DFT results

Within r²SCAN, ScInN2 (P4/mmm) is found to have a lattice constant a of 3.238 Å, a lattice constant c of 4.623 Å, a density of 6.432 g/cm³, a mean distance to the nearest neighbour of 2.290 Å, a shortest distance from Sc to its first shell of neighbours of 2.290 Å and a longest distance from Sc to its first shell of neighbours of 2.312 Å.
Within PET-MAD-S 1.6 (machine-learned potential), NaBCl4 (Cmcm) is found to have a bulk modulus of 12 GPa.
vacancy-ordered double perovskite cesium hexachlorostannate (+2.4% uniaxial strain along [001]) was studied in PBEsol+D3(BJ), where its mean electron effective mass equals 0.56 m_e.
In the lab, SrSnO3 (Pnma) shows a volume of 13.07 Å³/atom (diffraction). tetragonal SrSnO3 (I4/mcm) was studied in PET-OMAD-S (machine-learned potential), where its volume equals 13 Å³/atom.
Within MACE-MPA-0+D3(BJ) (machine-learned potential), In5PAs2Sb2 (Imm2) is found to have a volume of 30 Å³/atom.
Within LDA (VWN), Nb2W2Mo (I4/mmm) (+3% biaxial strain in the (001) plane) is found to have a calculated band gap of 0.0 eV.
Within GGA-PBEsol, RuIrCuAl (P4mm) is found to have a formation energy of -0.2 eV/atom.
HfZr2TiO8 (C222) (-2% biaxial strain in the (001) plane) was studied in LDA, where its energy relative to the unstrained cell equals 6.411 meV/atom and its mean in-plane stress, positive in tension equals -3.768 GPa.
GaAl2N3 (P-3m1) (-1.2% biaxial strain in the (0001) plane) was studied in GGA-PBE, where its lattice constant a equals 2.893 Å, its lattice constant c equals 14.40 Å, its density equals 5.270 g/cm³, its mean distance to the nearest neighbour equals 2.050 Å, its shortest distance from N to its first shell of neighbours equals 2.031 Å and its longest distance from N to its first shell of neighbours equals 2.098 Å.
4H-silicon (P6_3/mmc) was studied in PET-MAD-S 1.6 (machine-learned potential), where its lowest optical phonon at the zone centre (negative if imaginary) equals 93.93 cm⁻¹.
Within GGA-PBE, Ti2CdPb (I4/mmm) is found to have a density of states within about 0.4 eV of the Fermi level of 0.928 states/eV per atom and an energy relative to the Pmmm order of -13.98 meV/atom.
CrNb3C2N2 (P-6m2) was studied in MACE-MPA-0 (machine-learned potential) (remark: not the ground state; without LO-TO splitting), where its highest zone-center phonon frequency equals 629 cm-1.